Simulation summary

hexagonal C4CrGeTi6 [P-6m2]
functional: PET-OMat-S (machine-learned potential)
bulk modulus: 192 GPa

tetragonal Ru2Si2SrZr [P4mm]
functional: MACE-MPA-0 (machine-learned potential)
bulk modulus: 93 GPa

AuAg2In [P-6m2]
functional: PBEsol
bulk modulus: 105 GPa

ScSi2TaO8 [I-4]
functional: MACE-MPA-0 (machine-learned potential)
bulk modulus: 213 GPa

Fe [Fm-3m]
functional: LDA
remark: doubtful
bulk modulus: 346 GPa
measured: Fe (Im-3m): bulk modulus 168 GPa

monoclinic CrN7Ti3Zr3 [Cm]
functional: MACE-MPA-0 (machine-learned potential)
bulk modulus: 235 GPa

trigonal TiS2 (titanium(IV) sulfide) [P-3m1]
functional: PBE+D3(BJ)
bulk modulus: 47 GPa
measured: bulk modulus 45.9 GPa

orthorhombic Ge2HfTi [Pmma]
functional: PET-OMAD-S (machine-learned potential)
bulk modulus: 122 GPa

C [Fd-3m]
functional: LDA
bulk modulus: 463 GPa
measured: bulk modulus 460 GPa (diamond)

hexagonal CdNaP [P6_3mc]
functional: PBEsol
bulk modulus: 33 GPa

tetragonal P4Ta [P4/mmm]
functional: PBEsol
bulk modulus: 137 GPa

TiWO5 [Cc]
functional: PET-MAD-S 1.6 (machine-learned potential)
bulk modulus: 110 GPa

fcc nickel
functional: PBE
bulk modulus: 201 GPa
measured: bulk modulus 190 GPa (adiabatic)

trigonal TiO2 (titania) [P3_221]
functional: PBEsol
bulk modulus: 43 GPa
measured: TiO2 (rutile, P42/mnm): bulk modulus 211.5 GPa (adiabatic)

monoclinic AlAs2Bi2Ga2In [Pm]
functional: PBEsol
bulk modulus: 50 GPa

rhombohedral Au3Pt4 [R3m]
functional: PET-OMat-S (machine-learned potential)
bulk modulus: 189 GPa

nevskite (bismuth monoselenide)
functional: r2SCAN+D4
bulk modulus: 36 GPa

HfSiO4 [F-43m]
functional: PBE
bulk modulus: 107 GPa

β-brass (CuZn) [Pm-3m]
functional: PET-OMat-S (machine-learned potential)
bulk modulus: 115 GPa
measured: bulk modulus 116.2 GPa (298 K, adiabatic)

orthorhombic I2OSr2 [Cmmm]
functional: SevenNet-0 (machine-learned potential)
bulk modulus: 29 GPa

rhombohedral Li2O6OsTa [R3]
functional: MACE-MPA-0 (machine-learned potential)
bulk modulus: 122 GPa

hexagonal GaAs (gallium(III) arsenide) [P6_3/mmc]
functional: PBEsol
bulk modulus: 78 GPa
measured: GaAs (zincblende, F-43m): bulk modulus 75.5 GPa (300 K)

trigonal GaIn3Se4 [P3m1]
functional: PET-OMAD-S+D3(BJ) (machine-learned potential)
bulk modulus: 36 GPa

rhombohedral Ga2InN5Sc2 [R-3m]
functional: PET-MAD-S 1.6 (machine-learned potential)
bulk modulus: 218 GPa

tetragonal Co3NbRh3W [P-4m2]
functional: SevenNet-0 (machine-learned potential)
bulk modulus: 212 GPa

rhombohedral Fe3Mn [R-3m]
functional: MEAM (force field)
bulk modulus: 165 GPa

Al4PBi2Sb [P3m1]
functional: PBE
bulk modulus: 48 GPa

ZrSnTe [P4/nmm], on the lattice of ZrGeTe
functional: LDA
bulk modulus: 155 GPa

rhombohedral AlIn2N5Sc2 [R3m]
functional: PET-OMat-S+D3(BJ) (machine-learned potential)
bulk modulus: 196 GPa

trigonal Ga4SSe2Te [P3m1]
functional: PET-MAD-S 1.6+D3(BJ) (machine-learned potential)
bulk modulus: 31 GPa

cubic LiPd2Sn [Fm-3m]
functional: r2SCAN
bulk modulus: 117 GPa

bcc lithium metal
functional: PBE
bulk modulus: 14 GPa
measured: bulk modulus 12 GPa (298 K)